| compound | symmetry | method | result | expt. |
|---|---|---|---|---|
| gadolinium bismuth oxide (GdBiO3) | R-3 | HSE06 | computed minimum vertical gap between the valence and conduction bands 3.89 eV | GdBiO3 (fluorite-type cubic, Fm-3m): band gap 2.25 eV (powder, UV-Vis diffuse reflectance) |
| silver zinc indium telluride (AgZnInTe3) | Cm | HSE06 | computed minimum vertical gap between the valence and conduction bands 0.97 eV | - |
| CuSrTeF | P4/nmm | HSE06 | computed minimum vertical gap between the valence and conduction bands 2.54 eV; computed energy gap including spin-orbit interaction 2.33 eV | - |
| lanthanum arsenide (LaAs2) | P2_1/c | HSE06 | computed minimum vertical gap between the valence and conduction bands 1.23 eV; computed energy gap including spin-orbit interaction 0.39 eV | - |
| wolframite-type WFeO4 | - | HSE06 | computed minimum vertical gap between the valence and conduction bands 2.36 eV; mass density 7.52 g/cc; formation energy ΔE_cp relative to the most competing phases -67 meV atom⁻¹ | density 7.5 g/cm³ (ferberite, natural mineral) |
| CuRa2SeO6 | I4/mmm | HSE06 | computed minimum vertical gap between the valence and conduction bands 1.88 eV; mass density 8.47 g/cc; formation energy ΔE_cp relative to the most competing phases 212 meV atom⁻¹ | - |
| CdSe | Fm-3m | HSE06 | computed minimum vertical gap between the valence and conduction bands 1.80 eV | CdSe (hexagonal, P63mc): band gap 1.7 eV |
| sodium calcium phosphide (NaCaP) | F-43m | HSE06 | computed minimum vertical gap between the valence and conduction bands 2.77 eV | - |
| lithium scandium fluoride (LiScF4) | I4_1/a | HSE06 | computed minimum vertical gap between the valence and conduction bands 8.88 eV | - |
| ordered Hg0.25Zn0.75Te | Pmn2_1 | HSE06 | computed minimum vertical gap between the valence and conduction bands 1.58 eV; computed energy gap including spin-orbit interaction 1.28 eV | - |
| Sr2PF | Pmmn | HSE06 | computed minimum vertical gap between the valence and conduction bands 1.60 eV | - |
| BeNaAsO4 | I-4 | HSE06 | computed minimum vertical gap between the valence and conduction bands 6.77 eV | - |
| Hg3S2F2 | I2_13 | HSE06 | computed minimum vertical gap between the valence and conduction bands 3.38 eV; computed energy gap including spin-orbit interaction 3.23 eV | - |
| Ag2B2Se3S | C2 | HSE06 | computed minimum vertical gap between the valence and conduction bands 2.63 eV; mass density 5.75 g/cc; formation energy ΔE_cp relative to the most competing phases 65 meV atom⁻¹ | - |
| Rb2GeTe4 | P21/c | HSEsol | computed minimum vertical gap between the valence and conduction bands 1.99 eV; mass density 4.57 g/cc; formation energy ΔE_cp relative to the most competing phases -5 meV atom⁻¹ | Rb2GeTe4 (phase not stated): density 4.53 g/cm³ (single crystal, X-ray density from lattice parameters) |
| Al2CaSb2O7 | R32 | HSE06 | computed minimum vertical gap between the valence and conduction bands 4.65 eV | - |
| thallium mercury tin telluride (Tl2HgSnTe4) | I-42m | HSE06 | computed minimum vertical gap between the valence and conduction bands 1.05 eV; mass density 7.58 g/cc; formation energy ΔE_cp relative to the most competing phases -8 meV atom⁻¹ | - |
| ZnC2O4 | P21/c | HSE06 | computed minimum vertical gap between the valence and conduction bands 5.20 eV | - |
| TlGaTe2 | I4/mcm | HSE06 | computed minimum vertical gap between the valence and conduction bands 0.90 eV; computed energy gap including spin-orbit interaction 0.70 eV | band gap 0.84 eV (thermal gap from electrical transport) |
| orthorhombic BaGe2 | - | HSE06 | computed minimum vertical gap between the valence and conduction bands 1.07 eV; computed energy gap including spin-orbit interaction 0.93 eV | band gap 1.0 eV (orthorhombic) |
| C2ONCl | P-1 | HSE06 | computed minimum vertical gap between the valence and conduction bands 4.91 eV | - |
| NbBO4 | I41/amd | HSE06 | computed minimum vertical gap between the valence and conduction bands 4.32 eV | - |
| RbBiSe2 | R-3m | HSE06 | computed minimum vertical gap between the valence and conduction bands 2.12 eV; computed energy gap including spin-orbit interaction 1.15 eV | - |
| calcium vanadium oxide (Ca2VO3) | P-3m1 | HSE06 | computed minimum vertical gap between the valence and conduction bands 3.15 eV; mass density 4.04 g/cc; formation energy ΔE_cp relative to the most competing phases 19 meV atom⁻¹ | - |
| iron molybdenum oxide (FeMoO4) | P-1 | HSE06 | computed minimum vertical gap between the valence and conduction bands 2.00 eV | - |
| yttrium vanadium oxide (YVO4) | I4_1/amd | HSE06 | computed minimum vertical gap between the valence and conduction bands 4.49 eV | optical gap 4.0 eV (approximate absorption edge) |
| MgAg2SiSe2S2 | C2 | HSE06 | computed minimum vertical gap between the valence and conduction bands 2.27 eV; computed energy gap including spin-orbit interaction 2.18 eV | - |
| ZnAs2 | P21/c | HSE06 | computed minimum vertical gap between the valence and conduction bands 0.94 eV | band gap 0.9 eV (298 K) |
| titanium tin oxide (Ti3SnO8) | P2 | HSE06 | computed minimum vertical gap between the valence and conduction bands 4.17 eV | - |
| w-AlN | - | HSE06 | computed minimum vertical gap between the valence and conduction bands 5.65 eV | band gap 6.05 eV (2H, direct) |
| LiAlO2 | Pna21 | HSE06 | computed minimum vertical gap between the valence and conduction bands 7.10 eV | - |
| NOBrF4 | I4cm | HSE06 | computed minimum vertical gap between the valence and conduction bands 3.33 eV | - |